Computed values

1T-PtS2 (P-3m1); GFN1-xTB (tight binding) (remark: doubtful: it relaxed to a cell whose proportions differ from the given one's by over 8%); volume 16.1 Å³ per atom [experimental value: volume = 18.26 Å³/atom (diffraction)]
SnGe2SiO8 (C2/m), -0.5% biaxial strain in the (001) plane; PBEsol+D3; hole mass (harmonic mean over directions) 1.361 m_e